When beta-Si3N4 (+1.5% axial strain along [0001] at fixed cross-section) is calculated with HSE06@PBE, the calculated energy gap is 5.47 eV. When unstrained Si3N4 (amorphous) is measured, the band gap is 5.0 eV (298 K).

When cubic SrTiO3 (Pm-3m) (+2% biaxial strain in the (110) plane) is calculated with GW (G0W0 from PBE), the calculated energy gap is 2.99 eV. In experiments on unstrained SrTiO3 (cubic perovskite, Pm-3m), the band gap is 3.2 eV.

We ran HSE06@PBE on tetragonal AlPO4 (I-4) ((001) plane strained biaxially by -2%) and found that its calculated energy gap is 7.77 eV. Experiment gives unstrained AlPO4 (phase not stated) an optical gap of 8.1 eV.

We ran DFT (PBEsol) on orthorhombic LaAlO3 (Imma) (strained +2.25% in shear between [100] and [010]) and found that its calculated energy gap is 3.88 eV. Experiment gives unstrained LaAlO3 (amorphous) a band gap of 5.6 eV.

When Mg4TiSnO8 (F-43m) (+3% shear strain between [110] and [001]) is calculated with hybrid DFT (HSE06), the calculated energy gap is 4.67 eV.

When cubic BaCd4La (F-43m) (+1.5% [001] uniaxial strain) is calculated with DFT (PBE), the calculated energy gap is 0.00 eV.

When trigonal GeBiSb3Te7 (P3m1) is calculated with PBE0@PBE (remark: doubtful: the step to a band edge, which was taken from another method's bands, may not hold here), the calculated energy gap is 0.77 eV.

When rhombohedral V2CO (R-3m) ((0001) plane strained biaxially by -4.5%) is calculated with LAK, the calculated energy gap is 0.00 eV.

We ran HSE06@PBE on triclinic Hf2SnSiO8 (P-1) (+1% biaxial strain in (010), no Poisson relaxation) and found that its calculated energy gap is 4.67 eV.

When rhombohedral CuCrS2 (R3m) is calculated with LAK, the calculated energy gap is 0.61 eV. Measurements on CuCrS2 (R3m) find a band gap of 0.83 eV (nanostructure, UV-vis-NIR absorption).

When tetragonal CeRu2Si2 (I4/mmm) ((001) plane strained biaxially by -1%) is calculated with DFT (PBE), the calculated energy gap is 0.00 eV. As measured, unstrained CeRu2Si2 (I4/mmm) has a band gap of 0 eV (a metal, no gap).

When TiPtSe4 (P-3m1) (on the lattice of CrPtSe4) is calculated with DFT-LDA, the calculated energy gap is 0.00 eV.

We ran PBE0 on CuPt-ordered InGaAs2 (R3m) and found that its calculated energy gap is 1.11 eV. Measurements on Ga0.5In0.5As (alloy) find a band gap of 0.8 eV (polycrystal, 100 K, direct, n = 5e16 to 2.5e18 cm-3, photoconductivity).

We ran DFT-LDA on rock-salt ZrN (Fm-3m) ((001) plane strained biaxially by -1%) and found that its calculated energy gap is 0.00 eV. In the lab, unstrained ZrN (NaCl type, Fm-3m) shows a band gap of 0 eV (a metal, no gap).

When monoclinic Cu2In2Se3S (C2) (+0.8% [010] uniaxial strain) is calculated with DFT (PBE), the calculated energy gap is 0.00 eV. In the lab, CuInS0.5Se1.5 (alloy, I-42d) shows a band gap of 1.0 eV (film, spray pyrolysis).

We ran HSE06@PBE on cubic LiPb2O6I (Fm-3m) ((111) plane strained biaxially by +3%) and found that its calculated energy gap is 3.85 eV.

We ran HSE06@PBE on orthorhombic SnO (Cmc2_1) (2 GPa) and found that its calculated energy gap is 1.83 eV. Measurements on SnO (P4/nmm) at ambient pressure find a band gap of 0.7 eV.

We ran HSEsol on tetragonal Sn2SeTe (P4/mmm) and found that its calculated energy gap is 0.00 eV.

We ran DFT (PBEsol) on orthorhombic TaVO5 (Pnma) and found that its calculated energy gap is 2.10 eV.

We ran DFT (PBE) on tetragonal HfZr3O8 (P-42m) and found that its calculated energy gap is 4.13 eV.

When monoclinic In5PAs2Sb2 (Cm) is calculated with DFT (r2SCAN) (remark: doubtful: so small a gap may close between the k-points), the calculated energy gap is 0.04 eV.

We ran DFT (r2SCAN) on hexagonal AgBSi (P6_3/mmc) (5 GPa) and found that its calculated energy gap is 0.00 eV.

We ran HSE06+D3(BJ) on SnC (P63mc) (started as P63mc (form 1)) and found that its calculated energy gap is 1.52 eV.

We ran PBE0@PBE on monoclinic TaNbO5 (P2_1/m) ((001) plane strained biaxially by -3%) and found that its calculated energy gap is 4.32 eV.